Simulation summary

compound	space group	system	functional	remark	result	experiment
LaAuAl3	I4mm, No. 107	neutral aluminum-on-gold antisite, 25 atoms/cell	DFT-PBEsol	-	mean density of states in a window of roughly ±0.4 eV centred on E_F 0.269 states/eV per atom	-
Hf2TaNbTe8	C2/m	-	rev-vdW-DF2	-	calculated bandgap energy 0.00 eV	-
Cs4PdNiSb4	C2/m	(010) surface, 15.1 Å film	DFT-PBEsol	doubtful: the cells may differ in a second way, such as a distortion that only some of them made, so their differences needn't come from the stated change	specific surface energy 0.18 J m⁻²	-
TiSSe	-	phosphorus substitutional on sulfur in a sheet, on 1 of 12 sublattice sites	DFT-PBEsol	-	a 3.412 Å; geometric thickness (center to center of the outermost atoms) 3.036 Å; mean dopant–neighbour distance over the 3 closest atoms 2.380 Å; change in the in-plane area per atom -0.120 %	-
zircon-type thorium(IV) silicate(110)	-	film thickness 12.6 Å	HSEsol	-	ionization energy 8.13 eV	-
PdNiBi2	P-3m1	(10-10) surface, 11.0 Å film	DFT-PBE	-	work function Φ 4.19 eV	-
Mg4SnSiO8	F-43m, No. 216	-	r2SCAN+D3(BJ)	doubtful: it includes the strain energy of another functional's geometry	heat of formation -2.76 eV/atom	-
CsTaTe3	P63/mmc	(10-10) surface, 13.8 Å film	WC	-	mean density of states in a window of roughly ±0.2 eV centred on E_F 0.398 states/eV per atom	-
Cu2Al3	-	(0001)-cut slab, slab thickness of about 10 Å	DFT-PBEsol	-	a 4.101 Å; average nearest-neighbor distance 2.490 Å; geometric thickness (center to center of the outermost atoms) 8.552 Å	-
Ga2TeSe	R3m, No. 160	chlorine substitutional on selenium, -1% biaxial strain in the (0001) plane (indexed on the ordered cell), 25% Cl doping	PBE+D3(BJ)	-	a 3.899 Å; cell parameter along the c axis 24.40 Å; mean dopant–neighbour distance over the 3 closest atoms 2.603 Å; volume change per atom -0.322 %	-
Ga2PAs	Cm, No. 8	selenium substitutional on arsenic, -0.75% biaxial strain in the (11-20) plane (cubic {110}), 25% Se substitution	DFT-r2SCAN	-	calculated largest energy gap near the Fermi level 0.934 eV; calculated highest occupied to lowest unoccupied eigenvalue gap 0.000 eV	undoped Ga2PAs (alloy, F-43m): band gap 2.0 eV (300 K)
ZrTi3Si8	Amm2, No. 38	neutral missing silicon atom (next to 2 Si, 4 Ti and 2 Zr), 36 atoms/cell	DFT-PBEsol	-	average outward relaxation of the first-neighbor shell around the defect -0.059 Å; maximum change in position of a host atom 0.466 Å	-
δ-molybdenum mononitride	P63mc, No. 186	neutral missing molybdenum atom (site 2 of 2), 32 atoms/cell	DFT-PBE	-	average outward relaxation of the first-neighbor shell around the defect 0.002 Å; maximum change in position of a host atom 0.125 Å	-
hafnium zirconate(010)	P21/m, No. 11	film thickness 5.4 Å	SevenNet-l3i5 (machine-learned potential)	-	specific surface energy 1.38 J m⁻²	-
SiGe5C6(10-10)	P31m, No. 157	film thickness 4.8 Å	DFT-HSE06	-	electron affinity 4.68 eV	-
Sr2HfSiO6(110)	Fm-3m, No. 225	film thickness 10.9 Å	DFT-r2SCAN	-	electron affinity 3.55 eV	-